First-principles data

We ran r2SCAN+rVV10 on Ta<sub>4</sub>BTe<sub>8</sub> in Pbam and found that its volume per atom is 26 A^3/atom. Experiment gives it a volume of 25.30 Å³/atom (diffraction).